Computed values

According to DFT-HSE06, rhombohedral GaIn4As4Sb (R3m) has an energy of formation of -0.3 eV/atom.
At the DFT-r2SCAN level, hexagonal Pt3Nb (P63/mmc) shows a volume of 16 Å³/atom. Measurements on Pt3Nb (P21/m) find a volume of 15.35 Å³/atom (diffraction).
According to DFT-HSE06, rhombohedral Mg4HgSSe4 (R3m) has a density of 4.088 g/cm³, a mean distance to the nearest neighbour of 2.550 Å, a lattice constant a of 4.206 Å, a lattice constant c of 51.37 Å and a mean distance from the Mg site to its 4 nearest neighbours of 2.558 Å.
At the DFT-HSE06 level, chalcopyrite CuInSe2 (I-42d) (+1.6% uniaxial strain along [110]) shows a calculated smallest direct gap of 0.745 eV. When unstrained CuInSe2 (I-42d) is measured, the band gap is 1.0 eV.
According to DFT-PBEsol, trigonal SnPb5S5Se (P3m1) (under biaxial strain of +2.4% in the (0001) plane) has a volume of 26 Å³/atom.
According to DFT-PBEsol, rhombohedral BiIn2LiI6 (R3) (remark: without LO-TO splitting) has a top optical phonon of 188 cm-1.
At the DFT-PBEsol level, hexagonal Nb4B2SnTe (P-6m2) (+2.4% [11-20] uniaxial strain, lateral dimensions fixed) (remark: without LO-TO splitting) shows a top optical phonon of 629 cm-1.
At the DFT-r2SCAN level, orthorhombic Ni2Sc2Ge (Immm) (remark: without LO-TO splitting) shows a top optical phonon of 270 cm-1.
At the r2SCAN+D3(BJ)-ATM level, rhombohedral AcCsTeSe (R3m) (remark: without LO-TO splitting) shows a top optical phonon of 133 cm-1.
According to PBEsol+U+SOC, monoclinic Y2BaO3 (C2/m) has a calculated band gap of 0.0 eV.
At the DFT-HSE06 level, Ir2PdZn3 (Cmmm) shows a volume of 14 Å³/atom.
According to EAM (force field), rhombohedral Ti3PtTa2 (R-3m) (remark: without LO-TO splitting) has a top optical phonon of 434 cm-1.
At the DFT-r2SCAN level, trigonal BiZnCsF6 (P312) (under biaxial strain of -0.5% in the (10-10) plane) shows a lowest optical phonon at the zone centre (negative if imaginary) of -58.37 cm⁻¹, a mean electronic relative permittivity of 2.214 and a long-wavelength refractive index (mean over directions) of 1.488.
According to PET-OMAD-S (machine-learned potential), CsCl-type PdSc (remark: without LO-TO splitting) has a top optical phonon of 168 cm-1.
At the DFT (LDA) level, Al2IBr (C2/m) (on the lattice of Ga2IBr) shows a calculated smallest direct gap of 0.601 eV.
At the DFT-r2SCAN level, monoclinic AuKBaF6 (C2) shows a lowest optical phonon at the zone centre (negative if imaginary) of -29.69 cm⁻¹.